| crystal | space group | case | functional | remark | result | measured |
|---|---|---|---|---|---|---|
| NiBeP | F-43m | - | r²SCAN | - | ρ(300 K) for 8 nm × 8 nm wire from r2SCAN 27.5 μΩ-cm | - |
| Cs2Te2S (1 0 -1) surface | P2_1 | - | r²SCAN+rVV10 | - | surface energy γ 0.24 J m-2 | - |
| ScTiTe2 | P-3m1 | - | r²SCAN | - | charge-current spin polarization Pj (majority spin positive) 0.00 %; min. plasma freq. over all directions 1.73 eV; highest Drude plasma frequency along any direction 2.05 eV; resistivity–mean free path product 36.1 10⁻¹⁶ Ω m²; best-axis resistivity scaling figure of merit ρ0 × λ 32.7 10⁻¹⁶ Ω m²; highest ρλ among the transport axes 45.7 10⁻¹⁶ Ω m² | - |
| Be2SiS4 | I-4 | - | MPB, on r²SCAN+rVV10 with the gap of HSE06 | - | short-wavelength limit of anomalous group-velocity dispersion in a waveguide 580 nm | - |
| Sc3As2Te | P-3m1 | - | PBEsol | - | E_f -1.40 eV/atom | - |
| Y3CuO6 | P-1 | - | r²SCAN+U | - | calculated direct band gap 1.27 eV | - |
| Pb2ZrTiO6 | P4mm | - | HSE06, of the electrons alone, at long wavelengths | - | double refraction 0.046; index of refraction 2.306 | PbZr0.5Ti0.5O3 (alloy, P4mm): refractive index = 2.54 (film, ellipsometry at 633 nm) |
| Hf2O (0 1 0) surface | Pnnm | - | r²SCAN | - | surface energy γ 1.97 J m-2 | - |
| BaSrMg2Zn2P4 | P-3m1 | - | HSE06 | with a line 85% as strong at 326 cm⁻¹ | position of the strongest IR peak (HSE06) 219 1/cm | - |
| GaNbN2 | P63/mmc | - | PBEsol | - | magnetic moment 0.00 μ_B/atom | - |
| ordered Bi2Te1.5S1.5 | R3m | - | perturbation theory (r²SCAN) | - | high-frequency dielectric constant ε∞ used in the AMSET calculation 16.7 | - |
| LiNiO2 | C2/m | temperature: 300 | HSE06 | without scattering by spins | phonon thermal conductivity in the direction of highest conductivity at room temperature from HSE06 Boltzmann transport calculations 24.87 W/(m K); average lattice thermal conductivity without isotope scattering at room temperature from the Boltzmann transport equation using HSE06 14.40 W/(m K); 300 K lattice thermal conductivity (LTC) along a from the Peierls–Boltzmann equation using HSE06 12.09 W/(m K); lattice contribution to the thermal conductivity along b at room temperature (Boltzmann transport, HSE06 hybrid functional) 24.87 W/(m K); lattice thermal conductivity along the c axis at room temperature (BTE, HSE06) 5.92 W/(m K) | - |